HSE gives cubic BaZrO<sub>3</sub> (remark: without LO-TO splitting) a maximum zone-center phonon frequency (no LO-TO splitting) of 496 cm⁻¹. Experiment gives it a highest zone-centre phonon of 520 cm⁻¹ (cubic perovskite, ceramic, IR spectroscopy). r2SCAN+rVV10 gives BaGe2 (Pnma) (remark: without LO-TO splitting) a maximum zone-center phonon frequency (no LO-TO splitting) of 290 cm⁻¹. r2SCAN+D4 predicts that Ti<sub>2</sub>O<sub>3</sub>(CNO)<sub>2</sub> (No. 2) (remark: without LO-TO splitting) has a maximum zone-center phonon frequency (no LO-TO splitting) of 2263 cm⁻¹. r²SCAN predicts that Li<sub>2</sub>WO<sub>4</sub> (No. 62) (remark: without LO-TO splitting) has a maximum zone-center phonon frequency (no LO-TO splitting) of 948 cm⁻¹. r2SCAN+rVV10 predicts that BiSI (No. 156) (remark: without LO-TO splitting) has a maximum zone-center phonon frequency (no LO-TO splitting) of 240 cm⁻¹. Experiment gives BiSI (orthorhombic paraelectric, Pnma) a highest zone-centre phonon of 285 cm⁻¹ (film, Raman). r2SCAN+rVV10 gives β-ZrNBr (remark: without LO-TO splitting) a maximum zone-center phonon frequency (no LO-TO splitting) of 620 cm⁻¹. r²SCAN predicts that RbVB2O6 (P21/c) (remark: without LO-TO splitting) has a maximum zone-center phonon frequency (no LO-TO splitting) of 1446 cm⁻¹. r2SCAN+rVV10 predicts that LiCuZrS3 (Cmcm) (remark: without LO-TO splitting) has a maximum zone-center phonon frequency (no LO-TO splitting) of 344 cm⁻¹. r²SCAN predicts that LiTbCr2O8 (P-4n2) (remark: without LO-TO splitting) has a maximum zone-center phonon frequency (no LO-TO splitting) of 1017 cm⁻¹. r2SCAN+rVV10 gives LuY<sub>2</sub>ScCl<sub>6</sub> (No. 8) (remark: without LO-TO splitting) a maximum zone-center phonon frequency (no LO-TO splitting) of 285 cm⁻¹. r2SCAN+rVV10 gives CsGaSe<sub>2</sub>-mC16 (No. 15) (remark: without LO-TO splitting) a maximum zone-center phonon frequency (no LO-TO splitting) of 290 cm⁻¹. r2SCAN+rVV10 gives trigonal Tl<sub>2</sub>MoO<sub>4</sub> (remark: without LO-TO splitting) a maximum zone-center phonon frequency (no LO-TO splitting) of 913 cm⁻¹. r²SCAN gives Sc3Al2C2O2N (R-3m) (remark: without LO-TO splitting) a maximum zone-center phonon frequency (no LO-TO splitting) of 743 cm⁻¹. r²SCAN gives Na3Sc(BO3)2 (P-3m1) (remark: without LO-TO splitting) a maximum zone-center phonon frequency (no LO-TO splitting) of 1255 cm⁻¹. r²SCAN gives InHfF<sub>7</sub> (No. 38) (remark: without LO-TO splitting) a maximum zone-center phonon frequency (no LO-TO splitting) of 595 cm⁻¹. r2SCAN+rVV10 gives α-ZrNCl (No. 59) (remark: without LO-TO splitting) a maximum zone-center phonon frequency (no LO-TO splitting) of 660 cm⁻¹. As measured, ZrNCl (R-3m) has a highest zone-centre phonon of 605 cm⁻¹ (Raman scattering).